Computed values

revTPSS predicts that phenacite-type germanium nitride has a computed minimum direct energy gap of 1.97 eV.
r2SCAN0 gives scheelite calcium tungstate (on the r2SCAN structure) a computed minimum direct energy gap of 6.78 eV.
BLYP predicts that cubic Laves phase yttrium dialuminide has an atomic volume of 21.0 Å^3/atom.
MS2 gives rutile-type cobalt(II) fluoride a Co spin moment of 2.57 μB. When it is measured, the ordered moment is 2.57 μB (rutile, powder, for Co, neutron diffraction).
r²SCAN predicts that galenobismutite (PbBi2S4) (remark: it relaxed far from the starting structure) has a formation energy from the elements of -0.50 eV atom⁻¹.
RPBE predicts that marcasite-type RuP2 (Pnnm) has an atomic volume of 14.9 Å^3/atom. When it is measured, the volume is 14.42 Å³/atom (diffraction).
MS2 gives Cs2TeI6 (cesium tellurium iodide) (Fm-3m) a lattice parameter a of 11.874 Å. Experimentally, it has a = 11.72 Å (cubic).
revPBE+D3 gives zinc-blende cadmium selenide an atomic volume of 28.2 Å^3/atom. When CdSe (P63mc) is measured, the volume is 28.05 Å³/atom (diffraction).